crystal, space group, system, experimental value, theory, volume [A^3/atom]
dimagnesium iron hexahydride, Fm3̄m, external pressure of 20 GPa, Mg2FeH6 (Fm-3m) at ambient pressure: volume = 7.38 Å³/atom (diffraction), PET-OMAD-S (machine-learned potential), 5.9
NiAs-type MgTe, P63/mmc, -, MgTe (P63mc): volume = 33.00 Å³/atom (diffraction), LDA, 25.9
Li₄AgBr₅, R3m, -, -, r²SCAN, 26.1
Sc₂Co₃Ga, R3̄m, uniaxial strain ∥ [11̄00]: +0.5%, -, r²SCAN, 13.9
Fe₂Pt₃Co, C2/m, -, -, HSE, 14.1
Mg₄Nb₂O₉, P6₃/m, -, Mg4Nb2O9 (P-3c1): volume = 10.79 Å³/atom (diffraction), SevenNet-l3i5+D3(BJ) (machine-learned potential), 11.2
In₂SnGeTe₆, P31m, -, -, r²SCAN+D3(BJ), 33.2
CaHgF₄, P4/mmm, -, -, SOGGA, 13.8